DFT results

Formula & Symmetry & System & Theory & Remark & Result & expt. \\
\hline
La2O3 & P-3m1 & +2.4% biaxial strain in the (10-10) plane, other dimensions held & r2SCAN+D4 & - & strain-induced change in total energy 14.49 meV/atom; average in-plane stress (σ$_{xx}$ + σ$_{yy}$)/2 (tensile > 0) 5.629 GPa & - \\
Cu$_2$Al$_2$S$_3$Se & #5 & - & DFT-PBEsol & doubtful & a 11.86 angstrom; average distance from the Al site to its 4 nearest neighbors 2.305 angstrom & - \\
europium palladium platinum arsenide EuPdPtAs$_2$ & #129 & -1.5% biaxial strain in the (001) plane & DFT-PBE & - & largest on-site spin moment 6.495 Bohr magnetons; strain-induced change in total energy 2.649 meV/atom; average in-plane stress (σ$_{xx}$ + σ$_{yy}$)/2 (tensile > 0) -1.237 GPa & - \\
Fe (iron) & #225 & - & DFT-PBEsol & doubtful & volume 9.9 Å³/atom & volume = 11.58 Å³/atom (diffraction) \\
L21 MnCo$_2$Si & - & - & DFT-PBEsol & - & N(E) within ~0.2 eV of E$_F$ 0.308 states/eV per atom; average Fermi velocity 5.046 10⁵ m/s; spin polarization around the Fermi energy 97.83 %; largest on-site spin moment 2.848 Bohr magnetons & ordered moment = 3.6 μB (L21, for Mn) \\
scandium gallium oxide ScGa$_3$O$_6$ & #8 & +2% biaxial strain in the (001) plane & PET-OMat-S+D3(BJ) (machine-learned potential) & - & volume 11.7 Å³/atom & - \\
potassium titanium manganese oxide K$_2$Ti$_2$MnO$_7$ & #18 & - & PBE+U & - & E$_{form}$ -2.67 eV per atom & - \\
Ag4NCl & P-6m2 & - & DFT-r2SCAN & doubtful: it includes the strain energy of another functional's geometry & E$_{form}$ 0.63 eV per atom & - \\
CsCl-type AlRu & - & - & r2SCAN+SOC & - & volume 13.3 Å³/atom & volume = 13.39 Å³/atom (diffraction) \\
ScF$_3$ (scandium fluoride) & #164 & at 12 GPa & AM05 & - & volume 10.9 Å³/atom & ScF3 (Pm-3m) at ambient pressure: volume = 16.15 Å³/atom (300 K, diffraction) \\
Ni4Si3Ge & Pm & - & DFT-PBE & - & E$_{form}$ -0.44 eV per atom & - \\
strontium iridium manganese oxide Sr$_4$IrMnO$_8$ & #123 & - & PBE+U & - & largest on-site spin moment 3.420 Bohr magnetons & - \\
Ni$_2$GeSi & #26 & - & DFT-PBEsol & - & mass density 7.259 g/cm3; mean nearest-neighbour distance 2.292 angstrom; a 3.378 angstrom; lattice parameter b 5.648 angstrom; unit-cell parameter c 5.230 angstrom; average distance from the Ni site to its 10 nearest neighbors 2.506 angstrom & - \\
InAl$_3$As$_3$Sb & #46 & - & PBE+D3(BJ) & - & theoretical lowest direct bandgap 0.639 eV & - \\
Ir-Rh-Ni-Al compound Ir$_2$RhNiAl$_4$ & #99 & - & DFT-PBE & - & N(E) within ~0.2 eV of E$_F$ 0.415 states/eV per atom & - \\
hafnium zirconium molybdenum nitride HfZrMo$_4$N$_6$ & #156 & -0.8% biaxial strain in the (0001) plane & DFT-PBE & - & volume 10.6 Å³/atom & - \\
Hf$_3$SSe$_5$ & #156 & at 4 GPa & r2SCAN+rVV10 & - & volume 22.6 Å³/atom & - \\
CoCO3 & R-3c & on the lattice of MnCO3 & DFT-r2SCAN & - & net magnetic moment μ 0.00 μ_B/atom & - \\
HfSi2N4 & Cc & -1.2% uniaxial strain along [100] & DFT-PBE & - & average electron effective mass 0.49 m_e & - \\
SrPbGe$_2$O$_6$ & #123 & - & MACE-MPA-0 (machine-learned potential) & - & E$_{form}$ -1.89 eV per atom & - \\
Hf-W compound Hf$_2$W & #65 & - & DFT-PBE & - & N(E) within ~0.2 eV of E$_F$ 1.324 states/eV per atom & - \\
VNbSe4 & P21/c & no spin & rev-vdW-DF2 & - & N(E) within ~0.4 eV of E$_F$ 0.801 states/eV per atom & - \\
I-AuBr & I41/amd & +1.2% shear strain between [001] and [100] & PET-MAD-S 1.6+D3(BJ) (machine-learned potential) & - & strain-induced change in total energy 0.032 meV/atom; shear stress τ 0.018 GPa & - \\
Sn$_2$SiGeO$_8$ & #65 & at 2 GPa & DFT-PBEsol & - & a 6.341 angstrom; lattice parameter b 6.464 angstrom; unit-cell parameter c 6.002 angstrom; mass density 6.293 g/cm3; mean nearest-neighbour distance 1.858 angstrom; shortest Si–neighbor distance in the first coordination shell 1.780 angstrom & - \\
molybdenum cobalt nickel silicide Mo$_2$CoNiSi$_8$ & #10 & at 12 GPa & AM05 & - & N(E) within ~0.4 eV of E$_F$ 0.300 states/eV per atom & - \\
L12 scandium trialuminide & - & - & DFT (LDA) & - & volume 16.4 Å³/atom & - \\
SiSn & #156 & - & DFT-PBE & - & E$_{form}$ 0.22 eV per atom & - \\
L12 NiPt3 & Pm-3m & - & DFT-PBE & not the ground state; doubtful & net magnetic moment μ 0.34 μ_B/atom & - \\
potassium thallium bromide KTlBr$_2$ & #164 & - & optB88-vdW & - & volume 36.2 Å³/atom & - \\
hafnium zirconium oxide Hf$_2$Zr$_3$O$_{10}$ & #139 & +2.25% biaxial strain in the (001) plane & DFT-PBE & - & a 3.687 angstrom; unit-cell parameter c 25.32 angstrom; mass density 7.630 g/cm3; mean nearest-neighbour distance 2.233 angstrom; shortest O–neighbor distance in the first coordination shell 2.230 angstrom; longest O–neighbour distance in the first coordination sphere 2.241 angstrom & - \\
TaNbO5 & P2/m & at 20 GPa & DFT-PBE & - & average electron effective mass 0.98 m_e & - \\
NbTaCSi & #160 & at 2.5 GPa & DFT-r2SCAN & - & dilatation ΔV/V -1.207 % & - \\